How well do first-principles methods describe K8NbPbAs5 (C2/c)?

### Volume
| source | value | notes |
|---|---|---|
| lab | 32.93 Å³/atom | 293 K, diffraction |
| r2SCAN+rVV10 | 32.49 Å³/atom | calculated |